First-principles data

Mn-Fe-Co-Pd compound MnFe4Co2Pd [P4/mmm, no. 123] | PBEsol | average volume per atom 11.7 A^3/atom
InAl5AsSb5 [P3m1, no. 156] | r2SCAN | average volume per atom 29.3 A^3/atom
sodium terbium selenide (NaTbSe2) [R-3m, no. 166], +3% isotropic strain within the (11-20) plane | PBEsol | average volume per atom 26.3 A^3/atom
barium titanium tin oxide (Ba2Ti2SnO8) [C2/m, no. 12] | SevenNet-0 (machine-learned potential) | average volume per atom 15.6 A^3/atom
lead sulfide (Pb5S6) [C2/m, no. 12] | PBEsol | average volume per atom 26.2 A^3/atom
scandium indium gallium nitride (Sc2In3Ga2N7) [I4mm, no. 107] | r2SCAN | average volume per atom 11.5 A^3/atom
Ru6Ge2Si [P-62m] | PBEsol | average volume per atom 13.4 A^3/atom
CdI2-type SiS2, P = 2 GPa | HSE06+D3 | average volume per atom 17.1 A^3/atom; vs expt.: SiS2 (I-42d) at ambient pressure: volume 21.34 Å³/atom (diffraction)